Calculated properties

Calculations on a freestanding sheet of Hf2ZrS3Se3 (P31m, #157) (1 monolayer) with r2SCAN+D3(BJ) yield a mean electron effective mass of 0.44 m_e.
With r2SCAN+rVV10, we obtain for a neutral platinum-on-aluminum antisite (Pt(Al)) (11-fold site) in Co2PtCu4Al3 (P3m1, #156) (relative to the pure elements, supercell of 30 atoms) a formation energy of -0.54 eV.
Calculations on the Ru5PdGa6 (001) surface (Immm, #71) (film thickness 19.1 Å) with r2SCAN meta-GGA yield a surface energy of 1.89 J/m2.
Calculations on Sm3SbO3 (C2/m, #12) with PET-OMat-S (machine-learned potential) yield a volume of 20.3 Å³/atom. In experiments on it, the volume is 19.74 Å³/atom (293 K, diffraction).
Calculations on cadmium at the magnesium position (Cd(Mg)) (next to 2 Ag, 9 Mg and 3 Rh) in Mg3RhAg (C2/c, #15) (1/18 substitution) with rev-vdW-DF2 (remark: doubtful: it includes the strain energy of another functional's geometry) yield a substitution energy of 0.01 eV.
Calculations on Sc4GeN3 (P63/mmc, #194) with PET-OMat-S (machine-learned potential) yield an elastic constant C44 of 101.2 GPa and a Poisson's ratio (Hill average) of 0.204.
Calculations on the (11-20) surface of BaPdNiGa (R3m) (6.4 Å film) with vdW-DF-cx yield a work function of 3.22 eV.
With HSE06 hybrid DFT, we obtain for the (010) surface of Cd3ZnSe3Te (Cm) (8.6 Å film) an ionization energy of 6.20 eV.